Computed values

With DFT (PBE), we obtain for Mg4S2SeTe (R3m) a volume of 26.6 Å³ per atom.

Calculations on InB3N2As2 (R3m) with DFT-LDA yield a volume of 12.0 Å³ per atom.

Calculations on Rb2Na2PBr (P4mm) with DFT (PBE) yield a volume of 34.0 Å³ per atom.

With DFT (PBE), we obtain for MgNiC (P6222) a volume of 10.9 Å³ per atom.

Calculations on Ga3B2N5 (I-4m2) with r2SCAN meta-GGA yield a volume of 9.0 Å³ per atom.

Experimentally, unstrained CuGa2 (P4/mmm) has a volume of 15.59 Å³/atom (diffraction). With DFT (PBE), we obtain for θ-CuGa2 (+0.5% strain applied along the [110] axis) a volume of 16.0 Å³ per atom.

Calculations on Sr2HfPbO6 (P4/mmm) with DFT (PBE) yield a volume of 14.9 Å³ per atom.

With PET-OMAD-S (machine-learned potential), we obtain for WReO6 (Pmma) (+3% uniaxial strain along [100]) a volume of 13.6 Å³ per atom.

Calculations on CoPtCu2 (P2/m) with DFT (PBE) yield a volume of 12.9 Å³ per atom.

Calculations on Cd7S3Se2Te2 (Imm2) with DFT (PBE) yield a volume of 29.8 Å³ per atom.

With DFT (PBE), we obtain for HfNb4N5 (Immm) (at 4 GPa) a volume of 10.9 Å³ per atom.

Calculations on ordered Mg0.75Hg0.25Te (P-43m) (under an applied pressure of 2 GPa) with DFT (PBEsol) (remark: doubtful) yield a volume of 32.1 Å³ per atom.

Calculations on W2Mo3 (R-3m) (at 5 GPa) with PET-OMAD-S (machine-learned potential) yield a volume of 15.6 Å³ per atom.

Experiment gives MnTe (P63/mmc) a volume of 25.20 Å³/atom (diffraction). With DFT (PBEsol), we obtain for NiAs-type manganese monotelluride (ISPIN = 1) a volume of 17.0 Å³ per atom.

Experiment gives unstrained CdGeP2 (I-42d) a volume of 22.15 Å³/atom (diffraction). With DFT (PBEsol), we obtain for CdGeP2 (R3m) (+3% biaxial strain in the (0001) plane) a volume of 23.7 Å³ per atom.

Calculations on Ga2TeS (R-3m) with CHGNet 0.3.0 (machine-learned potential) yield a volume of 22.6 Å³ per atom.

With DFT (PBEsol), we obtain for Hf5CN4 (R-3m) a volume of 11.5 Å³ per atom.

With DFT (PBE), we obtain for HgSiO3 (R32) a volume of 11.0 Å³ per atom.

With SevenNet-l3i5 (machine-learned potential), we obtain for TlBiSe2 (R-3m) (-1% biaxial strain in the (0001) plane) a volume of 30.5 Å³ per atom.

Calculations on In2PAs (P-4m2) (-1.2% biaxial strain in the (001) plane) with GFN1-xTB (tight binding) yield a volume of 27.0 Å³ per atom.

Calculations on NiPtCd2Al8 (P2/m) ((001)-plane biaxial strain: +0.75%) with DFT (PBEsol) yield a volume of 18.2 Å³ per atom.

Measurements on GaAs (F-43m) find a volume of 22.59 Å³/atom (diffraction). With PET-MAD-S 1.6 (machine-learned potential), we obtain for GaAs (gallium monoarsenide) (P63/mmc) a volume of 19.2 Å³ per atom.

With DFT (PBEsol), we obtain for Bi2RuAlO6 (Fm-3m) (under an applied pressure of 2 GPa) a volume of 11.3 Å³ per atom.

With DFT (PBE), we obtain for GeHfO3 (Pm-3m) a volume of 13.8 Å³ per atom.

In the lab, SiC (24-layer polytype, R3m) shows a volume of 10.37 Å³/atom (diffraction). Calculations on SiC (carborundum) (P63/mmc) with GFN1-xTB (tight binding) yield a volume of 9.6 Å³ per atom.

Calculations on Cd2Au2O5 (P-3m1) with PBE+D3(BJ) yield a volume of 13.0 Å³ per atom.

With DFT (PBE), we obtain for ordered AgIn0.5Al0.5O2 (P-6m2) a volume of 13.3 Å³ per atom.

Calculations on Na6CSe (P-6m2) with PET-MAD-S 1.6 (machine-learned potential) yield a volume of 22.3 Å³ per atom.

Calculations on Ga4Sb3Bi (P-4m2) with SevenNet-0+D3(BJ) (machine-learned potential) yield a volume of 29.5 Å³ per atom.

Experimentally, In (I4/mmm) has a volume of 26.02 Å³/atom (diffraction). With PBE+D3, we obtain for bct indium metal a volume of 26.7 Å³ per atom.

Calculations on MgZn2O3 (I-4m2) (+1% biaxial strain in the (100) plane) with DFT (PBEsol) yield a volume of 12.0 Å³ per atom.

With DFT (PBEsol), we obtain for RbLaMoO5 (P4/nmm) (under an applied pressure of 3 GPa) a volume of 16.1 Å³ per atom.